First-principles data

r²SCAN run on half-Heusler MgNiBi finished: modulus of rigidity = 41 GPa, elastic modulus = 104 GPa
r²SCAN run on GeSiO4 in I-4 finished: modulus of rigidity = 25 GPa, elastic modulus = 58 GPa
r²SCAN run on La3Cu3In in Cmcm finished: modulus of rigidity = 17 GPa, elastic modulus = 47 GPa
r²SCAN run on ScCuIn2 in Cmcm finished: modulus of rigidity = 41 GPa, elastic modulus = 107 GPa
r²SCAN run on La2NiRuO6 in P21/c finished: modulus of rigidity = 53 GPa, elastic modulus = 143 GPa
r²SCAN+rVV10 run on Rb3GeTe3 in C2/c finished: modulus of rigidity = 9 GPa, elastic modulus = 23 GPa
r²SCAN+rVV10 run on Zn2Ge2SbAs3 in C2 finished: modulus of rigidity = 40 GPa, elastic modulus = 101 GPa
r²SCAN+rVV10 run on zirconia (ZrO2) in Pca21 finished: modulus of rigidity = 110 GPa, elastic modulus = 280 GPa [experiment: ZrO2 (baddeleyite, P21/c): shear modulus = 97 GPa; ZrO2 (phase not stated): Young's modulus = 200 GPa (ceramic, in tension)]
r²SCAN+rVV10 run on KBiP2S6 in P21 finished: modulus of rigidity = 13 GPa, elastic modulus = 32 GPa
r²SCAN run on β-tantalum in P42/mnm finished: modulus of rigidity = 65 GPa, elastic modulus = 178 GPa [experiment: Ta (P42/mnm): Young's modulus = 188 GPa (film, nanoindentation); Ta (bcc, Im-3m): shear modulus = 69.2 GPa]
r²SCAN run on Hf3Ru3GeSb2 in P-62m finished: modulus of rigidity = 71 GPa, elastic modulus = 188 GPa
r²SCAN run on PrRhSi2 in Cmcm finished: modulus of rigidity = 53 GPa, elastic modulus = 139 GPa
LDA run on benitoite-type BaSnSi3O9 finished: modulus of rigidity = 52 GPa, elastic modulus = 136 GPa
r²SCAN run on BaZnIn in C2/m finished: modulus of rigidity = 13 GPa, elastic modulus = 32 GPa
r²SCAN run on Hf6N5 in C2/m finished: modulus of rigidity = 142 GPa, elastic modulus = 359 GPa
r²SCAN run on Bi7MnV8O32 in P1 finished: modulus of rigidity = 34 GPa, elastic modulus = 89 GPa
GGA-PBEsol run on TiTaN in Pmn21 finished: modulus of rigidity = 145 GPa, elastic modulus = 365 GPa
r²SCAN+rVV10 run on PdTe in P42/m finished: modulus of rigidity = 15 GPa, elastic modulus = 41 GPa
r²SCAN run on Cu12AuO4(PO4)3 in Cm finished: modulus of rigidity = 17 GPa, elastic modulus = 48 GPa
r²SCAN run on Sc2SnTe4 in C2/m finished: modulus of rigidity = 21 GPa, elastic modulus = 52 GPa
r²SCAN+rVV10 run on NaSi2N3 in Cmc21 finished: modulus of rigidity = 125 GPa, elastic modulus = 310 GPa
r²SCAN run on MgAl2SiN4 in I-42m finished: modulus of rigidity = 120 GPa, elastic modulus = 301 GPa
r²SCAN run on Cu8AlSi2 in P-3m1 finished: modulus of rigidity = 51 GPa, elastic modulus = 137 GPa
GGA-PBEsol run on HfZr2C2 in C2/m finished: modulus of rigidity = 117 GPa, elastic modulus = 285 GPa